Computed values

ZrNb2C2 (Immm)
functional: PBEsol
volume: 13.8 Å3/atom

Y3LuSi4 (Cm)
functional: PBEsol
volume: 20.6 Å3/atom

HfFe5 (F-43m)
functional: PET-OMat-S (machine-learned potential)
heat of formation: -0.13 eV atom⁻¹

K2Zn3O4 (C2/c), neutral hydrogen interstitial defect, 36-atom supercell, referenced to the pure elements
functional: r2SCAN
E_f: 1.42 eV

HfZrZn4 (Immm)
functional: PET-OMAD-S (machine-learned potential)
GH: 57.71 GPa
Hill-averaged Young's modulus: 146.6 GPa
Poisson's ratio (Voigt–Reuss–Hill average): 0.270
longitudinal sound speed in the polycrystalline material: 4.508 km s⁻¹
isotropic aggregate VS: 2.529 km s⁻¹
Debye temperature from elastic wave velocities: 330.5 K

Ge3Si6C (Imm2), neutral silicon vacancy (site 4 of 6), 50-atom supercell, referenced to the pure elements
functional: r2SCAN+SOC
remark: doubtful: it includes the strain energy of another functional's geometry
E_f: 2.14 eV

YCoRuGe2 (100) (I-4m2), 4.0 Å thick layer
functional: HSE06
calculated band gap: 0.00 eV

Pd2Cu2Sn (C2/m), platinum substituting for palladium, site fraction 1/12
functional: LDA
remark: doubtful: it includes the strain energy of another functional's geometry
energy of substitution: 0.07 eV

GeHfO3 (R3m), silver substituting for germanium, site fraction 1/7
functional: vdW-DF-cx
net μ_spin per cell: 1 Bohr magnetons
largest local magnetic moment (spin contribution): 0.125 Bohr magnetons

Ta4W3 (010) (Cm), 4.8 Å thick layer
functional: r2SCAN
vacuum work function: 3.58 eV

NiV2O6 (C2/c), neutral O interstitial, 36-atom cell
functional: HSE06
calculated largest energy gap near the Fermi level: 3.284 eV
calculated occupied-unoccupied gap: 3.284 eV
net μ_spin per cell: 8 Bohr magnetons
largest local magnetic moment (spin contribution): 1.759 Bohr magnetons

LiGdO2 (100) (Pnma), 11.3 Å thick layer
functional: r2SCAN
largest local magnetic moment (spin contribution): 6.748 Bohr magnetons

FePd3Au (001) (C2/c), 4.5 Å thick layer
functional: r2SCAN
D(E) averaged from about 0.2 eV below to about 0.2 eV above EF: 0.618 states/eV per atom
spin polarisation in the vicinity of the Fermi level: -53.62 %
largest local magnetic moment (spin contribution): 3.611 Bohr magnetons

β-cobalt metal (111), 6.0 Å thick layer
functional: LDA
net magnetization: 1.64 μB/atom

Ga2Al3PAs4 (010) (Imm2), 8.0 Å thick layer
functional: PBEsol
IP: 5.27 eV

Ag2PbSnCl6 (R3), neutral silver antisite on the chlorine site (site 2 of 2), 30-atom supercell, referenced to the pure elements
functional: r2SCAN
E_f: 3.19 eV

Mg4NiZn (Fmmm), gold substituting for zinc, site fraction 1/4
functional: HSE06
D(E) averaged from about 0.4 eV below to about 0.4 eV above EF: 0.330 states/eV per atom

Ru3Pt5Al8 (Pm-3m)
functional: r2SCAN
heat of formation: -0.98 eV atom⁻¹

CdHfF6 (Fm-3m)
functional: PBEsol
volume: 18.7 Å3/atom

Sn2Ge3Si7 (Pm), neutral silicon antisite on the tin site (next to 4 Si), 24-atom supercell, referenced to the pure elements
functional: LDA
remark: doubtful: it includes the strain energy of another functional's geometry
E_f: -0.12 eV

HfTiSi (10-10) (P-62m), 18.0 Å thick layer
functional: HISS
vacuum work function: 3.77 eV

YNi3Si2 (P63/mmc), neutral yttrium vacancy, 36-atom supercell, referenced to the pure elements
functional: r2SCAN-L
remark: doubtful: it includes the strain energy of another functional's geometry
E_f: 4.38 eV

Si3GeC2 (Cmc21)
functional: PET-MAD-S 1.6 (machine-learned potential)
volume: 13.2 Å3/atom

IrAg2CuAl4 (P3m1), neutral oxygen interstitial defect, 32-atom supercell, referenced to the pure elements
functional: TM
remark: doubtful: it includes the strain energy of another functional's geometry
E_f: -2.22 eV

Np (P4/nmm), (100) surface, 6.8 Å film
functional: HSE06
D(E) averaged from about 0.2 eV below to about 0.2 eV above EF: 1.437 states/eV per atom

epsilon-titanium(II) oxide
functional: r2SCAN
lattice parameter a: 4.979 Å
c-axis lattice parameter: 2.867 Å
measured: a = 4.994, c = 2.877 Å (single crystal, X-ray diffraction)

Mg2Zn3SSe4 (R3m)
functional: PBEsol
elastic constant C13: 37.16 GPa
elastic constant C33: 107.5 GPa
elastic constant C44: 15.86 GPa
Poisson's ratio (Voigt–Reuss–Hill average): 0.338
longitudinal sound speed in the polycrystalline material: 4.516 km s⁻¹
isotropic aggregate VS: 2.235 km s⁻¹

Be3Cd12As2Se13 (I-4), long dopant–dopant distance
functional: r2SCAN+D4
pair interaction energy (negative = attractive): -0.119 eV

TaVB3 (Cmcm)
functional: r2SCAN+SOC
D(E) averaged from about 0.4 eV below to about 0.4 eV above EF: 0.308 states/eV per atom

ZrNi2Ga, (110) slab, approximately 8 Å thick, with In on the outermost Ga sites
functional: HSE03
calculated band gap: 0.00 eV

ZrInSn (Cmcm), neutral indium vacancy, 36-atom supercell, referenced to the pure elements
functional: SevenNet-l3i5 (machine-learned potential)
remark: doubtful: it relaxed to a cell whose proportions differ from the given one's by over 8%
E_f: 0.73 eV

ScBiSe3 (P21/m)
functional: PBEsol
volume: 27.0 Å3/atom